Simulation summary

| formula | symmetry | system | method | remark | result | measured |
|---|---|---|---|---|---|---|
| Ag4Cu | Fmmm | - | hybrid DFT (HSE06) | - | calculated band gap 0.00 eV | - |
| NaAlSnTeSe3 | P1 | at 6 GPa | DFT (r2SCAN) | - | lattice constant a 6.399 Å; lattice constant b 6.276 Å; lattice constant c 6.662 Å; density 4.992 g/cm³; mean distance to the nearest neighbour 2.480 Å; shortest distance from Sn to its first shell of neighbours 2.498 Å | - |
| Zr3BC3 | P4/mmm | - | HISS | - | bulk modulus 223 GPa | - |
| Sc6CuP2 | P-62m | - | r2SCAN+D3(BJ)-ATM | - | formation energy -0.85 eV/atom | - |
| CsHgBrCl2 | P2_1/m | - | DFT (PBEsol) | - | bulk modulus 9 GPa | - |
| Ca2Ir3As | R-3m | - | DFT (PBEsol) | - | formation energy -0.51 eV/atom | - |
| Fr4CuBr3 | Cmmm | - | DFT (PBEsol) | - | formation energy -1.18 eV/atom | - |
| Hg2SnPbAs4 | I-42m | - | HSE12s | - | density of states within about 0.2 eV of the Fermi level 0.074 states/eV per atom | - |
| Sr2CoAuC | P4/mmm | - | DFT (PBEsol) | without LO-TO splitting | highest zone-center phonon frequency 724 cm-1 | - |
| Sr2Bi2O2Te3 | C2/m | - | SevenNet-l3i5 (machine-learned potential) | - | formation energy -1.37 eV/atom | - |
| ordered GeSe0.5Te0.5 | R-3m | - | DFT (r2SCAN) | - | calculated smallest direct gap 0.264 eV | - |
| YSeI | Pmmn | at the lattice parameters of YSI | r2SCAN+D3(BJ) | - | lowest optical phonon at the zone centre (negative if imaginary) 38.54 cm⁻¹ | - |
| PtAl | P4/nmm | - | OFR2 | - | calculated band gap 0.00 eV | PtAl (P213): band gap = 0 eV (a metal, no gap) |
| MnPt8 | I4/mmm | - | hybrid DFT (HSE06) | - | net magnetic moment 0.79 μB/atom | - |
| PtSBr2 | P2_1/m | biaxial ε∥ = +1%, (100) plane | rVV10 | - | calculated smallest direct gap 1.088 eV | - |
| CsSnAlF6 | P1 | - | DFT (PBEsol) | - | shear modulus (Hill average) 11.02 GPa; Young's modulus (Hill average) 28.21 GPa; Poisson's ratio (Hill average) 0.280; longitudinal speed of sound in a polycrystal 2.961 km/s; transverse speed of sound in a polycrystal 1.636 km/s | - |
| hexagonal Ni3Sn | - | biaxial ε∥ = +0.8%, (10-10) plane | DFT (r2SCAN) | - | lattice constant c 4.242 Å; density 9.675 g/cm³; mean distance to the nearest neighbour 2.533 Å; shortest distance from Sn to its first shell of neighbours 2.615 Å; longest distance from Sn to its first shell of neighbours 2.646 Å; strain normal to the (10-10) plane -0.658 % | unstrained Ni3Sn (LT, Mg3Cd type, P63/mmc): a = 5.293, c = 4.249 Å (powder, X-ray diffraction) |
| ordered Ba0.5Ca0.5 | P4/mmm | - | DFT (r2SCAN) | - | volume 54.6 Å³/atom | - |
| In2SnS | I-42d | +2.25% uniaxial strain along [110] | PET-OMat-S (machine-learned potential) | without LO-TO splitting | highest zone-center phonon frequency 206 cm-1 | - |
| Ti3ZnAlIn | I4/mmm | - | r2SCAN+SOC | - | density of states within about 0.4 eV of the Fermi level 0.845 states/eV per atom | - |
| NaBiSe2 | R3m | - | r2SCAN-L | - | volume 27.4 Å³/atom | - |
| SrNi2Si2N | I4/mmm | [100] axis strained uniaxially by +1% | DFT (PBEsol) | without LO-TO splitting | highest zone-center phonon frequency 944 cm-1 | - |
| FeSi | Pm-3m | at 12 GPa | DFT (PBEsol) | - | bulk modulus 314 GPa | FeSi (Pm-3m): bulk modulus = 225 GPa (powder, experimental equation of state to 67 GPa) |
| cubic SrCl2 | - | -2.4% uniaxial deformation along [110], cell otherwise fixed | GW (G0W0 from r2SCAN) | - | calculated band gap 7.91 eV | unstrained SrCl2 (Fm-3m): band gap = 7.5 eV |